When triclinic AlBeInSe3Te (P1, no. 1) (at 3 GPa) is calculated with r²SCAN, the lattice constant a is 5.617 Å, the lattice constant b is 5.646 Å, the lattice constant c is 6.624 Å, the density is 5.000 g/cm³, the mean distance to the nearest neighbour is 2.332 Å and the shortest distance from Se to its first shell of neighbours is 2.229 Å.
We ran r²SCAN on tetragonal AgBHg2Se4 (I-4, no. 82) (-0.8% biaxial strain in the (001) plane) and found that its lattice constant a is 5.762 Å, its lattice constant c is 11.57 Å, its density is 7.223 g/cm³, its mean distance to the nearest neighbour is 2.299 Å, its shortest distance from Hg to its first shell of neighbours is 2.675 Å and its longest distance from Hg to its first shell of neighbours is 2.717 Å.
When rhombohedral BaCa2O6Se (R-3, no. 148) (-2% biaxial strain in the (0001) plane) is calculated with r²SCAN, the lattice constant a is 5.860 Å, the lattice constant c is 13.97 Å, the density is 4.706 g/cm³, the mean distance to the nearest neighbour is 1.980 Å, the shortest distance from Se to its first shell of neighbours is 1.807 Å and the longest distance from Se to its first shell of neighbours is 1.807 Å.
When trigonal CdS4Zn3 (P3m1, no. 156) is calculated with r²SCAN, the lattice constant a is 3.880 Å, the lattice constant c is 12.85 Å, the density is 4.332 g/cm³ and the mean distance to the nearest neighbour is 2.354 Å.
We ran r²SCAN on HfAgSi (P-6m2) and found that its lattice constant a is 4.329 Å, its lattice constant c is 3.148 Å, its density is 10.22 g/cm³ and its mean distance to the nearest neighbour is 2.651 Å.
When tetragonal GaReSi (P4/nmm, no. 129) is calculated with r²SCAN, the lattice constant a is 3.189 Å, the lattice constant c is 8.025 Å, the density is 11.56 g/cm³, the mean distance to the nearest neighbour is 2.566 Å and the mean distance from Re to its 14 nearest neighbours is 2.791 Å. In the lab, it shows a = 3.194, c = 8.054 Å (primitive tetragonal, ordered MoSi2-related, single crystal, 300 K, single-crystal X-ray diffraction).
We ran HSE on orthorhombic In2O8SnTe (Cmmm, no. 65) and found that its lattice constant a is 6.642 Å, its lattice constant b is 6.967 Å, its lattice constant c is 6.396 Å, its density is 6.777 g/cm³, its mean distance to the nearest neighbour is 1.966 Å and its shortest distance from Sn to its first shell of neighbours is 1.973 Å.
We ran GGA-PBEsol on rhombohedral InN2Sc (R-3m, no. 166) and found that its lattice constant a is 3.237 Å, its lattice constant c is 31.41 Å, its density is 6.564 g/cm³ and its mean distance to the nearest neighbour is 2.268 Å.
When tetragonal MgO4Zn3 (P-4m2, no. 115) (+1% biaxial strain in the (001) plane) is calculated with r²SCAN, the lattice constant a is 3.264 Å, the lattice constant c is 8.931 Å, the density is 4.963 g/cm³, the mean distance to the nearest neighbour is 1.974 Å, the shortest distance from O to its first shell of neighbours is 1.965 Å and the longest distance from O to its first shell of neighbours is 1.985 Å.
We ran r²SCAN on cubic AuSbSr2 (Fm-3m, no. 225) and found that its lattice constant a is 7.882 Å, its density is 6.699 g/cm³ and its mean distance to the nearest neighbour is 3.413 Å.
When cubic NTiZr3 (Pm-3m, no. 221) is calculated with r²SCAN, the lattice constant a is 4.497 Å, the density is 6.128 g/cm³ and the mean distance to the nearest neighbour is 2.435 Å.
When hexagonal molybdenum ditelluride (P-6m2, no. 187) (+1% biaxial strain in the (0001) plane) is calculated with r2SCAN+rVV10, the lattice constant a is 3.577 Å, the lattice constant c is 7.806 Å, the density is 6.743 g/cm³, the mean distance to the nearest neighbour is 2.730 Å, the shortest distance from Mo to its first shell of neighbours is 2.730 Å and the longest distance from Mo to its first shell of neighbours is 2.730 Å. Experimentally, unstrained MoTe2 (P63/mmc) has a density of 7.7 g/cm³.